Calculated properties

When wurtzite CdO is calculated with GGA-PBE, the volume per atom is 17.2 Å^3/atom. In experiments on CdO (Fm-3m), the volume is 12.94 Å³/atom (diffraction).

When MoSSe [P6_3mc] ((0001) in-plane biaxial strain of +1.5%) is calculated with PET-MAD-S 1.6+D3(BJ) (machine-learned potential), the volume per atom is 19.6 Å^3/atom.